Computed values

At the LDA (VWN)+SOC level, L12 Pt3Cd shows a calculated band gap of 0.00 eV.

At the r2SCAN meta-GGA level, Lu2SbTe in R3m shows a resistivity from phonons at 300 K (in the basal plane) of 58.21 μΩ cm, a resistivity from phonons at 300 K (along c) of 243.6 μΩ cm, an electron-phonon coupling constant λ of 0.584 and an electrons' mean free path at 300 K of 3.339 nm.

At the optPBE-vdW level, ordered Rb0.25K0.5Na0.25Br in P2/m, monoclinic (-1.5% biaxial strain in the (001) plane) shows an energy relative to the unstrained cell of 1.309 meV/atom and a mean in-plane stress, positive in tension of -0.342 GPa.

At the WC level, BaIn2 in Imma shows a density of states within about 0.2 eV of the Fermi level of 0.224 states/eV per atom.

According to MACE-MPA-0 (machine-learned potential), Sc2ZnO4 in R3m, rhombohedral (remark: without LO-TO splitting) has a top optical phonon of 608 cm⁻¹.

At the rev-vdW-DF2 level, Ca2IrRhAg in Cm (remark: doubtful: it includes the strain energy of another functional's geometry) shows an energy of mixing from Ca2Rh2Ag and Ca2Ir2Ag in the Immm structure of 11.66 meV/atom.

At the HSE06 hybrid DFT level, Rb3GaF6 in P-1 shows a calculated band gap of 8.15 eV.

According to MS-B86bl, beryllium oxide (BeO) in F-43m, cubic (+1% biaxial strain in the (110) plane) has a calculated band gap of 7.25 eV. When unstrained BeO (wurtzite, P63mc) is measured, the band gap is 10.6 eV.

According to GGA-PBEsol, ordered Ba0.5Sr0.5 in Cmmm, orthorhombic has a resistivity at 300 K of 30.3 μΩ cm.

According to HISS, ordered Ba0.5Sr0.5La2MgO5 in I422, tetragonal has a calculated smallest direct gap of 5.796 eV.

At the r2SCAN meta-GGA level, CsCl-type NiMn shows a volume of 12.5 Å³ per atom. Experimentally, it has a volume of 13.23 Å³/atom (diffraction).

According to r2SCAN meta-GGA, BaCaZnAs2 in Cmc21, orthorhombic has a density of 4.880 g/cm³, a mean distance to the nearest neighbour of 2.797 Å, a lattice constant a of 4.345 Å, a lattice constant b of 17.29 Å, a lattice constant c of 7.113 Å and a mean distance from As to its 2 nearest neighbours of 2.618 Å.

According to optB88-vdW, LaCu2Ge2 in I4/mmm, tetragonal has a density of states within about 0.2 eV of the Fermi level of 0.292 states/eV per atom.

At the HISS level, body-centered cubic molybdenum shows a volume of 15.3 Å³ per atom. Experiment gives it a volume of 15.57 Å³/atom (diffraction).

According to PET-MAD-S 1.6 (machine-learned potential), Sr2Cu in I4/mcm, tetragonal has a lowest optical phonon at the zone centre (negative if imaginary) of -34.91 cm⁻¹.

At the PET-OMat-S (machine-learned potential) level, BaSrCuAg in F-43m, cubic shows a bulk modulus of 26 GPa.

At the SOGGA level, CoNiAu2Sn8 in I4/mmm, tetragonal shows a calculated band gap of 0.00 eV.

According to r2SCAN meta-GGA, YNiHgSi2 in I-4m2, tetragonal has a density of states within about 0.2 eV of the Fermi level of 0.234 states/eV per atom.

According to r2SCAN meta-GGA, MgZnO2 in Pmc21 has a calculated band gap of 2.66 eV. Experiment gives Mg0.5Zn0.5O (alloy) a band gap of 4.5 eV (film, metastable solid solution).

At the AM05 level, Sc2AgCu in Cmcm, orthorhombic shows a volume of 18.1 Å³ per atom.

According to PET-OMat-S (machine-learned potential), TaRuCo in P63/mmc, hexagonal (at 6 GPa) has a volume of 13.6 Å³ per atom.

According to rVV10, ordered VSeBr0.25Cl0.75 in Cm, monoclinic has a bulk modulus of 33 GPa.

At the optB88-vdW level, MoRuRhPt in Pmmm shows a volume of 14.8 Å³ per atom.

At the GGA-PBEsol level, Cu2CoCrO4 in C2/m, monoclinic (-1.2% biaxial strain in the (001) plane) shows a highest zone-centre vibration of the computed cell of 717.1 cm⁻¹, a largest spin moment on one atom of 2.303 μB, an energy relative to the unstrained cell of 2.258 meV/atom and a mean in-plane stress, positive in tension of -3.054 GPa.

At the rev-vdW-DF2 level, TaNbWC3 in Fmm2, orthorhombic shows a density of states within about 0.4 eV of the Fermi level of 0.394 states/eV per atom.

According to GGA-PBEsol, Be3Hg2ZnS6 in P3m1 has an elastic constant C13 of 48.97 GPa, an elastic constant C33 of 188.8 GPa, an elastic constant C44 of 21.86 GPa, a Poisson's ratio (Hill average) of 0.324, a longitudinal speed of sound in a polycrystal of 4.702 km/s and a transverse speed of sound in a polycrystal of 2.399 km/s.

At the DFT-LDA level, Tl2HSI in P4mm, tetragonal (remark: doubtful) shows a mean electronic relative permittivity of 8.132 and a long-wavelength refractive index (mean over directions) of 2.852.

At the HISS level, PdNb2Se6 in C2/m, monoclinic shows a calculated band gap of 0.00 eV.

At the r2SCAN-L level, PdAuIn2 in P-3m1, trigonal shows a density of states within about 0.2 eV of the Fermi level of 0.442 states/eV per atom and a mean Fermi velocity of 8.773 10⁵ m/s.

According to GW (G0W0 from PBEsol), Cu2CaSiS3Se in Cm, monoclinic has a calculated smallest direct gap of 2.544 eV.

According to r2SCAN+D3(BJ), Th3S3H3IBr2 in Cm, monoclinic has a density of 6.245 g/cm³, a mean distance to the nearest neighbour of 2.616 Å, a lattice constant a of 6.962 Å, a lattice constant b of 12.06 Å, a lattice constant c of 7.231 Å and a β of the conventional cell of 108.6 °.

At the evGW0@PBEsol level, scandium(III) telluride (Sc2Te3) in R-3c, rhombohedral shows a calculated band gap of 1.42 eV.